| formula | symmetry | case | lab value | functional | result |
|---|---|---|---|---|---|
| AlAsO4 | P3121 | +3% biaxial strain in the (0001) plane, other dimensions held | - | PET-OMat-S (machine-learned potential) | energy relative to the unstrained cell 5.330 meV/atom; mean in-plane stress, positive in tension 1.866 GPa |
| NdOCl | No. 67 | - | NdOCl (P4/nmm): volume = 18.25 Å³/atom (diffraction) | DFT (PBEsol) | volume 17.6 Å³/atom |